In2SeS (R3m), 2D sheet, layer count 4 by PBE+D3(BJ) (remark: doubtful) -> EA 4.53 eV
Bi3SbTe6 (Pm), 2D sheet, layer count 2 by PBE+D3(BJ) (remark: doubtful) -> EA 4.42 eV
AlN (aluminum nitride) (Fm-3m), (110) surface plane, 8.6 Å thin film by SCAN -> EA 3.30 eV; vs lab value: AlN (phase not stated): electron affinity = 1.9 eV (clean surface, approximate)
Sc3Al2N5 (C2/m), (100) surface plane, 17.7 Å thin film by PBE -> EA 4.65 eV
NaCl (sodium chloride), (110) surface plane, 11.9 Å thin film by PBE+D3 -> EA 1.94 eV; vs lab value: NaCl (Fm-3m): electron affinity = 0.8 eV (published photoelectric threshold minus luminescence-excitation gap)
CdHgZnSe3 (P3m1), (11-20) surface plane, 4.2 Å thin film by PBE -> EA 3.86 eV
hexagonal zinc metatitanate, (0001) surface plane, 9.2 Å thin film by PBEsol -> EA 3.36 eV
LiF (lithium fluoride), (001) surface plane, 9.8 Å thin film by PBE+D3(BJ) -> EA 0.61 eV; vs lab value: LiF (Fm-3m): electron affinity = 1 eV (nanostructure, 15 nm nanocrystalline film on Si(001), not epitaxial, (e)
SnSi5 (P3m1), (11-20) surface plane, 4.0 Å thick hydrogen-passivated film by PBEsol -> EA 3.06 eV
MgCdSSe (P3m1), (11-20) surface plane, 8.4 Å thin film by LDA -> EA 4.32 eV
SnGe5 (P3m1), (11-20) surface, 6.3 Å film, hydrogen-capped by PBE+D3 -> EA 3.76 eV
Rh2O3(II)-type indium oxide, (010) surface plane, 11.0 Å thin film by r2SCAN+D3(BJ)-ATM -> EA 5.83 eV; vs lab value: In2O3 (Ia-3): electron affinity = 4.5 eV
CsCl (Pm-3m), (110) surface, 8.4 Å film by HSE06@PBE -> EA 0.78 eV
rutile germanium dioxide, (100) surface plane, 6.6 Å thin film by r2SCAN -> EA 5.75 eV
2H-tin disulfide (P-3m1), 2D sheet, layer count 3 by LDA -> EA 5.53 eV; vs lab value: SnS2 (P-3m1): electron affinity = 4.16 eV (single crystal, 300 K, slight surface contamination, possible band bending, XPS and IPES)
ZnPS3 (C2/m), 2D sheet, layer count 2 by r2SCAN+rVV10 -> EA 3.63 eV
YScInN3 (I4mm), (110) surface plane, 4.7 Å thin film by PBEsol -> EA 3.21 eV
zinc-blende gallium nitride, (110) surface plane, 9.7 Å thin film by PBE0@PBE -> EA 3.71 eV; vs lab value: GaN (wurtzite, P63mc): electron affinity = 4.1 eV (298 K)
SrAl2Si2 (P-3m1), (11-20) surface plane, 8.4 Å thin film by PBE -> EA 3.21 eV
zinc-blende SnGe, (110) surface plane, 10.8 Å thick hydrogen-passivated film by PBE -> EA 4.19 eV
MgO (F-43m), (110) surface, 6.5 Å film by HSE06@PBE -> EA 2.51 eV; vs lab value: MgO (Fm-3m): electron affinity = 1 eV
Na2CdSnS4 (I-42m), (001) surface plane, 9.9 Å thin film by PBEsol -> EA 5.70 eV
alpha-quartz silica, (0001) surface plane, 9.1 Å thin film by HSE06 -> EA 4.23 eV; vs lab value: SiO2 (amorphous): electron affinity = 0.9 eV (298 K)
AlB3N2P2 (Cm), 2D sheet, layer count 2 by PBE+D3(BJ) (remark: doubtful) -> EA 3.76 eV